DFT results

Within N12-SX, Cd2Pb3SnS6 (P3m1) (lattice fixed to that of Mg2Pb3SnS6) is found to have a calculated energy band gap of 0.59 eV. Measurements on SiO2 (P42/mnm) find an optical gap of 8.75 eV (single crystal, 290 K, optical absorption threshold). Within B3PW91, stishovite (SiO2) (P42/mnm) is found to have a calculated energy band gap of 7.53 eV. ordered Cd0.375Hg0.25Zn0.375S (P3m1) (-1.5% [0001] uniaxial strain) was studied in r²SCAN, where its calculated energy band gap equals 1.04 eV. Within r²SCAN, AgGaP2SeS5 (P1) is found to have a calculated energy band gap of 1.36 eV. Within HSE, Pt2Pd3Si4 (P3m1) (at 10 GPa) is found to have a calculated energy band gap of 0.00 eV. WPo3Se8 (R-3m) was studied in HSE, where its calculated energy band gap equals 0.00 eV. Ta2Sn3Te10 (P-3m1) (ε_biax = +3% in the (0001) plane) was studied in r2SCAN+D3(BJ), where its calculated energy band gap equals 0.00 eV. ordered W0.5Mo0.5Se0.25Te1.75 (P3m1) was studied in r2SCAN+rVV10, where its calculated energy band gap equals 0.46 eV. Ga2BPAs2 (Imm2) (biaxially strained by +3% in the (001) plane, cell otherwise fixed) was studied in r²SCAN, where its calculated energy band gap equals 0.58 eV. Within r²SCAN, ordered Cs1.5K0.5PdH2 (Amm2) is found to have a calculated energy band gap of 1.25 eV. Within r²SCAN, Zr6CuSn (Pm-3) (-1% uniaxial strain along [111]) is found to have a calculated energy band gap of 0.00 eV. Within SCAN+rVV10, GdCdGa (P63/mmc) (lattice fixed to that of GdZnGa) is found to have a calculated energy band gap of 0.00 eV. SrMg2NiF8 (P2/m) (parallel spin alignment) was studied in LDA, where its calculated energy band gap equals 1.11 eV. Within r2SCAN+SOC, Ti6NbAl5 (Cmmm) (+0.8% biaxial strain in the (010) plane) is found to have a calculated energy band gap of 0.00 eV. Hf2SnS5Te (P3m1) was studied in LDA, where its calculated energy band gap equals 0.00 eV. Within DD-r2SCANH, Rb2SrF2I2 (I4/mmm) (lattice fixed to that of Rb2CaF2I2) is found to have a calculated energy band gap of 6.65 eV. In the lab, GdNaS2 (R-3m) shows a band gap of 3.76 eV (doped, band edge in photoluminescence excitation). Within revPBE0, GdNaS2 (R-3m) (remark: doubtful: the k-points may have missed a band edge, or a crossing of bands) is found to have a calculated energy band gap of 3.76 eV. Within HSE, Ba2In3GaO8 (P3) is found to have a calculated energy band gap of 3.18 eV. Ba2Au6In (Fm-3m) was studied in r²SCAN, where its calculated energy band gap equals 0.00 eV. Within HSE06+D3(BJ), ordered TiS1.5Te0.5 (P3m1) (at p = 6 GPa) is found to have a calculated energy band gap of 0.00 eV. Within PBEsol+DMFT, Co2AgCu (Cm) is found to have a calculated energy band gap of 0.00 eV. Within vdW-DF, V2SnO6 (C2/c) (lattice fixed to that of Ta2SnO6) is found to have a calculated energy band gap of 1.07 eV. In experiments on unstrained Ti3C2Si (P63/mmc), the band gap is 0 eV (a metal, no gap). alpha-Ti3C2Si (+2.25% [11-20]/[0001] shear strain) was studied in HSE, where its calculated energy band gap equals 0.00 eV. FrMnAs (P4/nmm) was studied in SCAN0, where its calculated energy band gap equals 0.98 eV.